DFT results

At the r2SCAN meta-GGA level, Ru substituting for Al in PdAl2 (Fm-3m) (1 in 32) shows a cell parameter a of 5.898 Å, an average distance from the dopant site to its 4 nearest neighbors of 2.615 Å and a relative change in volume per atom of -0.181 %. According to r2SCAN meta-GGA, the (100) surface plane of Ru$_{2}$BaO$_{6}$ (Pbam) (slab thickness = 9.0 Å) has a density of states N(E) averaged over approximately E$_{F}$ ± 0.2 eV of 0.503 states/eV per atom. According to DFT (PBEsol), Heusler SnPd$_{2}$Sc (Fm-3m) has a density of states N(E) averaged over approximately E$_{F}$ ± 0.4 eV of 0.481 states/eV per atom. According to DFT (PBEsol), the (100) surface plane of GaMn$_{2}$Ge (I4mm) (slab thickness = 6.8 Å) (remark: doubtful) has a total magnetic moment per atom of 0.6 μB/atom. According to MS1, the (110) surface of MgBeSe2 (I-42d) (6.0 Å film) has an ionization energy of 6.1 eV. At the HSE06 hybrid DFT level, Zr substituting for W (site 1 of 3) in W5Mo2C7 (P-6m2) (20% Zr) shows a density of states N(E) averaged over approximately E$_{F}$ ± 0.4 eV of 0.220 states/eV per atom. According to r2SCAN meta-GGA, Br$_{\mathrm{O}}$ in layered NbLiO$_{2}$ (1 in every 16 substituted) has an average distance from the dopant site to its 6 nearest neighbors of 2.990 Å and a relative change in volume per atom of 31.20 %. According to r2SCAN meta-GGA, ordered Sb$_{3}$Te$_{0.5}$Se$_{1.5}$ (Pm) has a calculated density of 6.153 g/cm^3, an average distance from each atom to its closest neighbor of 2.886 Å, a cell parameter a of 7.220 Å, a b-axis lattice constant of 4.166 Å, a lattice parameter c of 10.34 Å and a lattice parameter β (conventional cell) of 108.2 deg. At the HSE06 hybrid DFT level, the (001) surface of K2TeSe3 (P21/c) (18.8 Å film) shows a surface energy per unit area of 0.1 J m-2. According to r2SCAN+D3(BJ), ordered InTe$_{0.5}$Se$_{0.5}$ (P-3m1) has a harmonic average of the effective mass of holes over crystal directions of 0.178 mₑ. At the r2SCAN meta-GGA level, Pb substituting for Bi (6-fold site) in ScBi3O6 (P21/c) (1 in 12) shows a total spin magnetic moment of the cell of 1 μ_B and a highest spin magnetic moment among all atomic sites of 0.187 μ_B. At the DFT (PBEsol) level, MnHgC4N4Se4 (I-4) shows a highest spin magnetic moment among all atomic sites of 3.852 μ_B. According to HISS, the (11-20) surface plane of Hf$_{2}$N$_{2}$Se (P6$_{3}$/mmc) (slab thickness = 5.4 Å) has a calculated energy gap of 2.4 eV. At the HSE06 hybrid DFT level, Zn$_{2}$Ru$_{2}$YC (P4/mmm) shows a density of states N(E) averaged over approximately E$_{F}$ ± 0.4 eV of 0.343 states/eV per atom. According to r2SCAN+D4, the (100) surface plane of CaCs$_{2}$Cl$_{2}$I$_{2}$ (I4/mmm) (slab thickness = 10.8 Å) has a surface energy per unit area of 0.2 J m-2. According to HSE03, IrBa$_{2}$O$_{3}$ (Immm) has a density of states N(E) averaged over approximately E$_{F}$ ± 0.2 eV of 0.241 states/eV per atom. According to r2SCAN meta-GGA, SrLaPt2P2 (P63/mmc) has a density of states N(E) averaged over approximately E$_{F}$ ± 0.4 eV of 0.307 states/eV per atom. At the r2SCAN meta-GGA level, Ag$_{4}$ScY (P4/mmm) shows a cell parameter a of 3.617 Å, a lattice parameter c of 9.114 Å, a calculated density of 7.871 g/cm^3, an average distance from each atom to its closest neighbor of 2.933 Å and a shortest interatomic distance of 2.907 Å. According to DFT (PBEsol), the (100) surface of K2NaNbSe4 (I-42m) (4.0 Å film) has an ionization energy of 5.7 eV. At the MACE-MPA-0 (machine-learned potential) level, Ge$_{\mathrm{Ga}}$ in GaPt$_{2}$Ti$_{3}$ (P4/mmm) (1 in every 4 substituted) shows an energy of substitution of -0.2 eV. According to PET-OMAD-S (machine-learned potential), AlZr$_{3}$N (Cmcm) has an E$_{f}$ of -1.1 eV/atom. According to DFT (PBEsol), Au$_{\mathrm{Ni}}^{0}$ in AuNi$_{4}$Tb (F-43m) (24-atom simulation cell) has a density of states N(E) averaged over approximately E$_{F}$ ± 0.4 eV of 1.906 states/eV per atom, a spin polarisation near the Fermi level of -65.87 %, a total spin magnetic moment of the cell of 27.63 μ_B and a highest spin magnetic moment among all atomic sites of 6.034 μ_B. At the DFT-LDA level, CaF2-type CoSi$_{2}$ shows a mean atomic volume of 12 A^3/atom. Measurements on CoSi2 (Fm-3m) find a volume of 12.87 Å³/atom (diffraction). At the r2SCAN+rVV10 level, Zn substituting for Se (site 2 of 2) in γ-InSe (R3m) (1 in 14) (remark: doubtful) shows a total spin magnetic moment of the cell of 0.250 μ_B and a highest spin magnetic moment among all atomic sites of 0.018 μ_B.